Computed values

Boltzmann equation in r2SCAN+rVV10 run on chalcopyrite cadmium germanium arsenide, temperature: 300 finished: direction-averaged lattice thermal conductivity κ_L at 300 K from dispersion-corrected r2SCAN = 7 W/(m·K), lowest principal lattice thermal conductivity at 300 K from the phonon Boltzmann equation with r2SCAN force constants = 7.03 W/(m·K), κ_L,max/κ_L,min at 300 K (r2SCAN, BTE) = 1.01, r2SCAN BTE mode-averaged phonon linewidth normalized by frequency at 300 K = 1.30 %, ratio of coherence conductivity κ_c to total lattice thermal conductivity κ_L at 300 K (BTE with the r2SCAN functional) = 2.00 % [measured: thermal conductivity 8.32 W/(m K) (300 K)]
Boltzmann equation in r2SCAN+rVV10 run on monoclinic cobalt diantimonide, temperature: 300 (remark: without scattering by electrons; metallic, and in good metals electrons carry most of the heat; the lattice part leaves out scattering by electrons, so may be too high) finished: direction-averaged lattice thermal conductivity κ_L at 300 K from dispersion-corrected r2SCAN = 15.12 W/(m·K), lowest principal lattice thermal conductivity at 300 K from the phonon Boltzmann equation with r2SCAN force constants = 11.01 W/(m·K), κ_L,max/κ_L,min at 300 K (r2SCAN, BTE) = 1.62
Boltzmann equation in r2SCAN+rVV10 run on monoclinic CaSc2Te4 (calcium scandium telluride) (C2/m), temperature: 300 finished: direction-averaged lattice thermal conductivity κ_L at 300 K from dispersion-corrected r2SCAN = 3.74 W/(m·K), lowest principal lattice thermal conductivity at 300 K from the phonon Boltzmann equation with r2SCAN force constants = 2.30 W/(m·K), κ_L,max/κ_L,min at 300 K (r2SCAN, BTE) = 2.22, r2SCAN BTE mode-averaged phonon linewidth normalized by frequency at 300 K = 1.72 %, ratio of coherence conductivity κ_c to total lattice thermal conductivity κ_L at 300 K (BTE with the r2SCAN functional) = 3.06 %
Boltzmann equation in r2SCAN+rVV10 run on zinc blende ZnTe, temperature: 300 finished: direction-averaged lattice thermal conductivity κ_L at 300 K from dispersion-corrected r2SCAN = 20.58 W/(m·K), lowest principal lattice thermal conductivity at 300 K from the phonon Boltzmann equation with r2SCAN force constants = 20.58 W/(m·K), κ_L,max/κ_L,min at 300 K (r2SCAN, BTE) = 1.00, r2SCAN BTE mode-averaged phonon linewidth normalized by frequency at 300 K = 1.07 %, ratio of coherence conductivity κ_c to total lattice thermal conductivity κ_L at 300 K (BTE with the r2SCAN functional) = 0.71 % [measured: thermal conductivity 18 W/(m K) (300 K)]
Boltzmann equation in r2SCAN+rVV10 run on MgHgTe2 (I-42d), temperature: 300 finished: direction-averaged lattice thermal conductivity κ_L at 300 K from dispersion-corrected r2SCAN = 0.70 W/(m·K), lowest principal lattice thermal conductivity at 300 K from the phonon Boltzmann equation with r2SCAN force constants = 0.69 W/(m·K), κ_L,max/κ_L,min at 300 K (r2SCAN, BTE) = 1.04, r2SCAN BTE mode-averaged phonon linewidth normalized by frequency at 300 K = 4.97 %, ratio of coherence conductivity κ_c to total lattice thermal conductivity κ_L at 300 K (BTE with the r2SCAN functional) = 12.38 %
Boltzmann equation in r2SCAN+rVV10 run on Cu2HgSiTe2Se2 (Fmm2), temperature: 300 finished: direction-averaged lattice thermal conductivity κ_L at 300 K from dispersion-corrected r2SCAN = 0.889 W/(m·K), lowest principal lattice thermal conductivity at 300 K from the phonon Boltzmann equation with r2SCAN force constants = 0.67 W/(m·K), κ_L,max/κ_L,min at 300 K (r2SCAN, BTE) = 1.50, r2SCAN BTE mode-averaged phonon linewidth normalized by frequency at 300 K = 4.41 %, ratio of coherence conductivity κ_c to total lattice thermal conductivity κ_L at 300 K (BTE with the r2SCAN functional) = 11.36 %
Boltzmann equation in r2SCAN+rVV10 run on trigonal Pb2EuI6 (lead europium iodide) (P-31m), temperature: 300 (remark: without scattering by spins) finished: direction-averaged lattice thermal conductivity κ_L at 300 K from dispersion-corrected r2SCAN = 0.681 W/(m·K), lowest principal lattice thermal conductivity at 300 K from the phonon Boltzmann equation with r2SCAN force constants = 0.36 W/(m·K), κ_L,max/κ_L,min at 300 K (r2SCAN, BTE) = 2.33